Al2B3P4As [R3m, rhombohedral] | r2SCAN | CBM effective mass: 0.40 m_0
Hf3Pt [Pm-3n, cubic] | WC | volume per atom: 19.2 Å3/atom
Nb8Au [I4/mmm] | BLYP | DOS near EF (about ±0.2 eV): 0.914 states/eV per atom
Mg8Si3GeO16 [Pm, monoclinic] | SevenNet-l3i5 (machine-learned potential) | volume per atom: 10.9 Å3/atom
MgCdHg2Te4 [I-42m] | r2SCAN | CBM effective mass: 0.07 m_0
PdAg2Cu3Sn6 [P3m1, trigonal], [0001] axis strained uniaxially by -1% | PBEsol | DOS near EF (about ±0.4 eV): 0.360 states/eV per atom | energy difference ΔE with respect to the unstrained lattice: 0.843 meV per atom | axial stress under uniaxial loading (tensile positive): -1.238 GPa
InAs [P-6m2, hexagonal] | r2SCAN | volume per atom: 22.6 Å3/atom [experiment: InAs (F-43m): volume = 27.79 Å³/atom (diffraction)]
Ga7AlN8 [Cm], at 4 GPa | mBJ | CBM effective mass: 0.26 m_0
Ta3Mo5 [P4/mmm, tetragonal] | r2SCAN+SOC | DOS near EF (about ±0.2 eV): 0.475 states/eV per atom
Mn5CoSi6 [Immm, orthorhombic] | SevenNet-0 (machine-learned potential) (remark: not the ground state) | volume per atom: 13.7 Å3/atom
La2Sn2O7 [Fd-3m, cubic], [001] axis strained uniaxially by -2% | revTPSS | theoretical electronic band gap: 2.83 eV [experiment: unstrained La2Sn2O7 (pyrochlore, Fd-3m): band gap = 4.5 eV]
TlGaSeTe [P-6m2, hexagonal], ε_biax = -4.5% in the (0001) plane | rev-vdW-DF2 (remark: doubtful) | energy difference ΔE with respect to the unstrained lattice: 1.582 meV per atom
Ta2ZnC [R-3m, rhombohedral] | r2SCAN | ΔHf: -0.44 eV atom⁻¹
chalcopyrite AgGaS2 [I-42d, tetragonal], ε_biax = +3.6% in the (100) plane | r2SCAN | volume per atom: 21.9 Å3/atom [experiment: unstrained AgGaS2 (I-42d): volume = 21.30 Å³/atom (diffraction)]
In2SeS [P-3m1, trigonal] | rev-vdW-DF2 | volume per atom: 28.4 Å3/atom
Sc4FeIr [P4/mmm, tetragonal] | PBEsol+SOC | DOS near EF (about ±0.2 eV): 0.695 states/eV per atom
Zn3SnSeTe3 [R3m, rhombohedral] | PBEsol | volume per atom: 23.3 Å3/atom
Y4In3GaO12 [P-1, triclinic] | MACE-MPA-0 (machine-learned potential) | VRH shear modulus G: 61.59 GPa | Hill Young's modulus EH: 163.0 GPa | Poisson's ratio (Voigt–Reuss–Hill average): 0.323 | isotropic aggregate VP: 6.177 km/s | polycrystalline transverse sound velocity: 3.157 km/s | elastic Debye temperature θD: 448.7 K
ScRhGe [P-62m, hexagonal], [11-20] axis strained uniaxially by +0.8% | vdW-DF2 | DOS near EF (about ±0.2 eV): 0.426 states/eV per atom
AgAlSnSe4 [I-4, tetragonal] | r2SCAN | ΔHf: -0.60 eV atom⁻¹
Ti3NbRu3Co [P4mm, tetragonal] | r2SCAN | theoretical electronic band gap: 0.00 eV
Hf5S4 [I4/m] | PET-OMat-S (machine-learned potential) | volume per atom: 19.4 Å3/atom
ZnPbHg6Te8 [Pm] | HSE06 (remark: doubtful) | theoretical electronic band gap: 0.24 eV
KBe2F5 [C2, monoclinic], [001] axis strained uniaxially by +1% | r2SCAN | volume per atom: 12.9 Å3/atom
Ti3Mn8Al [P3m1, trigonal] | MACE-MPA-0 (machine-learned potential) | ΔHf: -0.33 eV atom⁻¹
CaIrO3-type Al2O3 | MACE-MPA-0 (machine-learned potential) | volume per atom: 8.4 Å3/atom [experiment: Al2O3 (R-3c): volume = 8.47 Å³/atom (diffraction)]
CrFe5Tl2 [I4/mmm] | PBEsol | magnetic moment per atom: 1.36 μB per atom
PdNiSn4 [P4/mmm], +2.25% uniaxial strain along [001], other dimensions held | BLYP | DOS near EF (about ±0.2 eV): 0.508 states/eV per atom | energy difference ΔE with respect to the unstrained lattice: 3.882 meV per atom | axial stress under uniaxial loading (tensile positive): 2.048 GPa
NbTaW4CN5 [Pm, monoclinic] | r2SCAN-L | DOS near EF (about ±0.4 eV): 0.376 states/eV per atom
Hf4FeGa [P4/mcc, tetragonal] | MN15-L | DOS near EF (about ±0.4 eV): 0.993 states/eV per atom
Ba4SbAsBr2 [I-4m2, tetragonal] | r2SCAN | c13: 9.77 GPa | c33: 40.19 GPa | c44: 10.79 GPa | Poisson's ratio (Voigt–Reuss–Hill average): 0.248 | isotropic aggregate VP: 3.177 km/s | polycrystalline transverse sound velocity: 1.839 km/s
B19 WIr [Pmma, orthorhombic], [001] axis strained by +2.4%, remaining dimensions unchanged | OFR2 (remark: doubtful) | Fermi-surface average of vF: 5.138 10⁵ m/s